compound & space group & system & experiment & method & result \\
\hline
La7Sb3As6 & Fm-3m & - & - & r2SCAN & E$_{form}$ -1.42 eV per atom \\
CuMnF6 & Imma & - & - & r2SCAN & calculated minimum direct energy gap 0.47 eV \\
Si2H6ClF & P21 & - & - & r2SCAN+D4 & calculated minimum direct energy gap 6.17 eV \\
GeHfO$_{6}$Sr$_{2}$ & #225 & - & - & r2SCAN & E$_{form}$ -3.08 eV per atom \\
Ti2SiO5 & I41/amd & - & - & r2SCAN & magnetic moment 0.00 μ_B/atom \\
CsF$_{6}$PdRu & #74 & - & - & r2SCAN & D$_{calc}$ 4.90 g/cm^3; energy above the convex hull of competing phases 102 meV per atom; cohesive energy of the solid 3.85 eV per atom \\
LiNa$_{2}$Sb & #194 & - & - & r2SCANh & atomic volume 25.6 Å³/atom \\
CaO$_{9}$Ti$_{4}$ & #82 & - & - & r2SCAN & E$_{form}$ -3.27 eV per atom \\
F$_{4}$KMgRb & #107 & - & - & PBE0 & magnetic moment 0.00 μ_B/atom \\
LiO$_{3}$Sb & #148 & - & - & r2SCAN & calculated E$_{gap}$ 3.76 eV \\
CsAgHgO2 & C2/c & no spin & - & r2SCAN+rVV10 & atomic volume 22.4 Å³/atom \\
Cd$_{2}$GeO$_{6}$Ti & #148 & - & - & HSE06 & atomic volume 10.6 Å³/atom \\
H$_{2}$HfO$_{6}$P$_{2}$ & #147 & - & - & HSE06 & calculated minimum direct energy gap 7.02 eV \\
Fe$_{6}$K$_{2}$O$_{11}$ & #1 & - & - & r2SCAN+U & calculated minimum direct energy gap 0.30 eV \\
CrReO5 & P4/n & - & - & r2SCAN+U & D$_{calc}$ 6.05 g/cm^3; energy above the convex hull of competing phases 167 meV per atom \\
B$_{3}$HO$_{5}$ & #7 & - & - & PBE & E$_{form}$ -2.06 eV per atom \\
ordered Rb$_{0.5}$Li$_{0.5}$F & #129 & - & - & r2SCAN & D$_{calc}$ 3.15 g/cm^3; cohesive energy of the solid 3.92 eV per atom \\
Cu$_{2}$Mg$_{2}$SSe$_{2}$ & #160 & - & - & DD-RSH-CAM with spin-orbit coupling & calculated minimum direct energy gap less the fundamental gap with the dielectric-dependent range-separated hybrid DD-RSH-CAM 0.00 eV \\
CuIMnS & #9 & - & - & HSE06 & E$_{form}$ -0.73 eV per atom \\
BeF$_{4}$Fe & #141 & - & - & r2SCAN+U & magnetic moment 0.00 μ_B/atom \\
BaI$_{2}$ & #189 & - & BaI2 (orthorhombic, Pnma): density 5.15 g/cm³ (298 K) & HSE06+D3 & calculated minimum direct energy gap 3.78 eV; D$_{calc}$ 5.47 g/cm^3; energy above the convex hull of competing phases -2096 meV per atom \\
Mn(HCO$_{3}$)$_{2}$ & #14 & - & - & r2SCAN+U+rVV10 & D$_{calc}$ 2.86 g/cm^3; energy above the convex hull of competing phases 6 meV per atom \\
La2ZnTiO6 & I4/m & - & La2ZnTiO6 (P21/c): band gap 3.9 eV (powder, diffuse reflectance) & HSE06 & calculated minimum direct energy gap 4.89 eV \\
ordered TiTa$_{0.5}$Nb$_{0.5}$ & #225 & - & - & PBE & D$_{calc}$ 8.77 g/cm^3; energy above the convex hull of competing phases 100 meV per atom; cohesive energy of the solid 6.32 eV per atom; density of states at the Fermi level 2.15 per eV per atom \\
AgCrO$_{6}$S & #11 & - & - & r2SCAN+U & E$_{form}$ -1.36 eV per atom \\
ClCr & #12 & - & - & r2SCAN+rVV10 & atomic volume 19.5 Å³/atom \\
Mg$_{3}$Mn$_{2}$P$_{4}$Zn & #156 & - & - & r2SCAN+rVV10 & D$_{calc}$ 3.48 g/cm^3; cohesive energy of the solid 3.46 eV per atom \\
Y3Co2C2 & I-4m2 & - & - & PBEsol & E$_{form}$ -0.34 eV per atom \\
CsO$_{2}$Tl & #61 & - & - & r2SCAN+rVV10 & D$_{calc}$ 7.32 g/cm^3; energy above the convex hull of competing phases 7 meV per atom; cohesive energy of the solid 3.35 eV per atom \\
AgCs$_{2}$F$_{6}$Ga & #166 & - & - & HSE06 & calculated E$_{gap}$ 4.94 eV \\
SrSnI4 & C2/m & - & - & HSE06 & calculated E$_{gap}$ 2.84 eV \\
wurtz-stannite CdLi$_{2}$S$_{4}$Si & - & - & - & r2SCAN & magnetic moment 0.00 μ_B/atom \\